{"formula": "SnGeSi8", "sg": "Imm2", "case": "[001] axis strained uniaxially by +1%", "xc": "HSE06 hybrid DFT", "computed smallest direct gap [eV]": 0.876, "energy relative to the unstrained cell [meV/atom]": 0.815, "uniaxial stress, positive in tension [GPa]": 1.228}
{"formula": "magnesium zinc oxide (MgZn3O4)", "sg": "Pmc2_1", "case": "[010], [001] shear strain component = +3%", "xc": "DFT (PBEsol)", "computed smallest direct gap [eV]": 1.204, "experiment": "Mg0.25Zn0.75O (alloy, wurtzite, P63mc): band gap = 3.8 eV (film, 300 K, optical absorption)"}
{"formula": "Sc4C3", "sg": "I-43d", "xc": "r²SCANh", "computed smallest direct gap [eV]": 1.066}
{"formula": "CF5NS2", "sg": "P-1", "case": "+2% (100) biaxial strain, out-of-plane dimension fixed", "xc": "r²SCAN+D3(BJ)", "computed smallest direct gap [eV]": 3.591}
{"formula": "Cd4S3Se", "sg": "Pm", "xc": "DFT (PBEsol)", "computed smallest direct gap [eV]": 0.846}
{"formula": "copper gold sulfide (Cu3AuS2)", "sg": "R32", "case": "[0001] axis strained uniaxially by +3%", "xc": "GW (G0W0@r²SCAN)", "computed smallest direct gap [eV]": 1.729}
{"formula": "NaGeP", "sg": "P6_3mc", "xc": "GW (G0W0@HSE06)", "computed smallest direct gap [eV]": 2.374}
{"formula": "alpha-PbO2-type SnO2", "sg": "Pbcn", "case": "[001] axis strained by +2.4%, remaining dimensions unchanged", "xc": "vdW-DF-C09", "computed smallest direct gap [eV]": 0.912, "experiment": "SnO2 (Pbcn): band gap = 3.74 eV (film, optical transmission)"}
{"formula": "potassium nickel palladium sulfide (K4NiPdS4)", "sg": "C2/m", "xc": "DFT-LDA", "computed smallest direct gap [eV]": 0.805}
{"formula": "Pb2HgO2Cl2", "sg": "C2/m", "xc": "HSE06 hybrid DFT", "computed smallest direct gap [eV]": 3.742}
{"formula": "Ge3Si3N8", "sg": "R3", "case": "[0001] axis strained by +3%, remaining dimensions unchanged", "xc": "GW (G0W0@r²SCAN)", "computed smallest direct gap [eV]": 4.808}
{"formula": "calcium thallium iodide (CaTl2I4)", "sg": "C2/m", "xc": "HSE06 hybrid DFT", "computed smallest direct gap [eV]": 3.892, "hole mass (harmonic mean over directions) [m_e]": 1.559}
{"formula": "Li2HgGeS2Se2", "sg": "Fmm2", "xc": "GW (G0W0@r²SCAN)", "computed smallest direct gap [eV]": 2.538}
{"formula": "Cs2SnCl4I2", "sg": "I4/mmm", "xc": "DD-r²SCANH", "computed smallest direct gap [eV]": 3.495, "median energy of the optical transitions [eV]": 10.35}
{"formula": "Pb7STe6", "sg": "C2/m", "xc": "sX-LDA", "computed smallest direct gap [eV]": 0.824}
{"formula": "high-pressure clinoenstatite (MgSiO3)", "sg": "C2/c", "xc": "HSE06 hybrid DFT", "computed smallest direct gap [eV]": 6.806, "experiment": "MgSiO3 (enstatite, Pbca): band gap = 8.8 eV (300 K, normal-incidence specular reflectance)"}
{"formula": "Ca3Ga3Sn2VO14", "sg": "P321", "xc": "r2SCAN meta-GGA", "computed smallest direct gap [eV]": 2.068}
{"formula": "Sn2OF2", "sg": "P42/nmc", "xc": "PBE0@PBE", "computed smallest direct gap [eV]": 3.724}
{"formula": "zinc-blende MgSe", "case": "[001], [110] shear strain component = +1.12%", "xc": "WC", "computed smallest direct gap [eV]": 2.431, "experiment": "unstrained MgSe (zinc blende, F-43m): band gap = 4.05 eV (300 K)"}
{"formula": "LaTiNO2", "sg": "I2_12_12_1", "case": "+3% (001) biaxial strain, out-of-plane dimension fixed", "xc": "DFT (PBEsol)", "computed smallest direct gap [eV]": 1.395}
{"formula": "Ba2STe", "sg": "P4/nmm", "xc": "HSE06 hybrid DFT", "computed smallest direct gap [eV]": 2.589}
{"formula": "MgZn4STe4", "sg": "I-4m2", "case": "+3% uniaxial strain along [110]", "xc": "HSE06 hybrid DFT", "computed smallest direct gap [eV]": 2.148, "energy relative to the unstrained cell [meV/atom]": 3.061, "uniaxial stress, positive in tension [GPa]": 1.301}
{"formula": "C20H18", "sg": "C2", "case": "under biaxial strain of +2.4% in the (001) plane", "xc": "HSE06+D3", "computed smallest direct gap [eV]": 4.157, "energy relative to the unstrained cell [meV/atom]": 0.074, "mean in-plane stress, positive in tension [GPa]": 0.220}
{"formula": "cadmium oxide (CdO)", "sg": "R3m", "xc": "HSE06 hybrid DFT", "computed smallest direct gap [eV]": 1.061, "experiment": "CdO (Fm-3m): smallest direct gap = 2.26 eV (polycrystal, optical, degenerate n-type, annealed at 900 C, Burstein shifted, photocurrent spectroscopy)"}
{"formula": "LiIn2AsS2", "sg": "I-4m2", "xc": "mBEEF", "computed smallest direct gap [eV]": 1.246}
{"formula": "calcium magnesium mercury oxide (CaMg2Hg3O6)", "sg": "C2/m", "xc": "evGW0@PBEsol", "computed smallest direct gap [eV]": 3.781}
{"formula": "W2SSe2Te", "sg": "P3m1", "case": "under biaxial strain of -0.8% in the (0001) plane", "xc": "HSEsol", "computed smallest direct gap [eV]": 1.436}
{"formula": "Ba2MgB2O6", "sg": "R-3m", "xc": "DFT (PBEsol)", "computed smallest direct gap [eV]": 4.794}
{"formula": "zinc tin oxide (ZnSnO2)", "sg": "Pmmn", "xc": "HSE06@PBE", "computed smallest direct gap [eV]": 2.133}
{"formula": "Cu2InBTe4", "sg": "I-4", "xc": "DFT (PBEsol)", "computed smallest direct gap [eV]": 0.755}
{"formula": "Ca6W2N6O", "sg": "R-3", "case": "at p = 6 GPa", "xc": "HSE06 hybrid DFT", "computed smallest direct gap [eV]": 2.407, "median energy of the optical transitions [eV]": 6.342}
{"formula": "CaSnTeO6", "sg": "P312", "case": "[1-100] axis strained uniaxially by +3%", "xc": "RS-DDH", "computed smallest direct gap [eV]": 5.745}